Simulation summary

Task: estimate the LDA result for Mo2S5Ta2Te3 (P3m1, no. 156).
Answer: computed band gap 0.00 eV

Task: estimate the HSE result for Ni3P-type GeTa3.
Answer: density of states within about 0.4 eV of the Fermi level 0.465 states/eV per atom

Task: estimate the HSE result for BaRuPtO6 (P-31c).
Answer: computed band gap 0.00 eV

Q: What does SCAN give for AsSbSc2 (R-3m, no. 166) (+1.5% biaxial strain in the (10-10) plane, other dimensions held)?
A: The computed band gap is 0.00 eV.

Q: What does r2SCAN+rVV10 give for BrCa2CrO3 (P4/nmm, no. 129) (remark: not the ground state)?
A: The formation energy is -2.82 eV per atom.

In experiments on O3RuSr (Pnma), the ordered moment is 1.4 μB (for Ru, neutron powder diffraction).
Task: estimate the GGA-PBEsol result for orthorhombic O3RuSr.
Answer: density of states within about 0.4 eV of the Fermi level 0.514 states/eV per atom, spin polarisation near the Fermi level -18.09 % and largest spin moment on one atom 1.124 μB

Q: What does r2SCAN+D3(BJ) give for Mo4S7Te (P3m1, no. 156) (remark: doubtful: the gap is so narrow that the bands may be crossed or inverted)?
A: The computed smallest direct gap is 0.750 eV.

Task: estimate the PET-MAD-S 1.6 (machine-learned potential) result for PbHg3Te4 (Amm2) (Imm2 order) (remark: doubtful: a label or description may not fit the structure that was computed).
Answer: formation energy -0.21 eV per atom